Calculated properties

r2SCAN gives CaRbSbBr$_{6}$ (space group P312) an atomic volume of 39.4 Å^3/atom.
r2SCAN predicts that IrCdF$_{6}$ (space group R-3) has an atomic volume of 14.0 Å^3/atom.
CHGNet 0.3.0 (machine-learned potential) gives WIrO$_{4}$ (space group I4$_{1}$md) an atomic volume of 11.6 Å^3/atom.
r2SCAN predicts that InRh$_{2}$Nb$_{2}$Sb (space group I-42d) has an atomic volume of 19.5 Å^3/atom.
PET-OMat-S (machine-learned potential) gives AuRh$_{2}$Y$_{3}$ (space group P4/mmm) an atomic volume of 21.2 Å^3/atom.
PBEsol gives Pt$_{4}$MgCa$_{2}$Ge$_{3}$ (space group P-4m2) (biaxially strained by -3% in the (110) plane) an atomic volume of 18.6 Å^3/atom.
r2SCAN gives MnScNa$_{2}$O$_{4}$ (space group P2/m) an atomic volume of 11.1 Å^3/atom.
HSE06 gives In3AlGaPAs4 (space group C2) an atomic volume of 25.4 Å^3/atom.
CHGNet 0.3.0 (machine-learned potential) gives Mo$_{3}$Cr$_{3}$Si$_{2}$ (space group R-3) (+2% [1-100] uniaxial strain) an atomic volume of 13.5 Å^3/atom.
HSE12s+SOC gives Zn$_{3}$Ru$_{2}$Y (space group P6/mmm) an atomic volume of 16.6 Å^3/atom.
r2SCAN+D3(BJ) predicts that C$_{4}$H$_{12}$Br$_{4}$FeP (space group F-43m) (pressure: 1 GPa) has an atomic volume of 13.8 Å^3/atom.
r2SCAN+D3(BJ) gives ScHOSe (space group Cmc2$_{1}$) an atomic volume of 16.9 Å^3/atom.
r2SCAN predicts that PtPd$_{2}$CoGe$_{8}$ (space group C2) has an atomic volume of 16.5 Å^3/atom.
BEEF-vdW predicts that AlNi$_{2}$ (space group I4/mcm) has an atomic volume of 12.5 Å^3/atom.
MACE-MPA-0 (machine-learned potential) predicts that Co4Ni3Ag (space group P2/m) has an atomic volume of 11.9 Å^3/atom.
PBEsol gives Hf4WN4 (space group I4/m) (+2.4% biaxial strain in the (100) plane) an atomic volume of 12.4 Å^3/atom.
TM gives Al$_{2}$Ba$_{2}$O$_{5}$ (space group P4/mmm) (pressure: 20 GPa) an atomic volume of 11.9 Å^3/atom.
r2SCAN+D3(BJ) predicts that C$_{4}$Cl$_{3}$CoO$_{4}$Pb (space group R3) has an atomic volume of 20.1 Å^3/atom.
PET-OMat-S+D3(BJ) (machine-learned potential) predicts that AlMg$_{2}$SbN$_{4}$ (space group Pmn2$_{1}$) has an atomic volume of 12.5 Å^3/atom.
OFR2 predicts that AgCu$_{2}$Au (space group P4/mmm) has an atomic volume of 14.2 Å^3/atom.
LDA predicts that BiLa$_{4}$S$_{7}$ (space group P-4m2) (pressure: 4 GPa) has an atomic volume of 21.6 Å^3/atom.
In experiments on NiTiSi (Pnma), the volume is 13.19 Å³/atom (diffraction). CHGNet 0.3.0 (machine-learned potential) predicts that orthorhombic NiTiSi has an atomic volume of 13.3 Å^3/atom.
PET-OMat-S (machine-learned potential) predicts that AgCo$_{2}$Sb$_{4}$ (space group R-3m) has an atomic volume of 20.5 Å^3/atom.
r2SCAN+rVV10 predicts that CrTlO$_{2}$Cl$_{2}$ (space group Pmm2) ((010)-layered antiferromagnetic order) has an atomic volume of 18.1 Å^3/atom.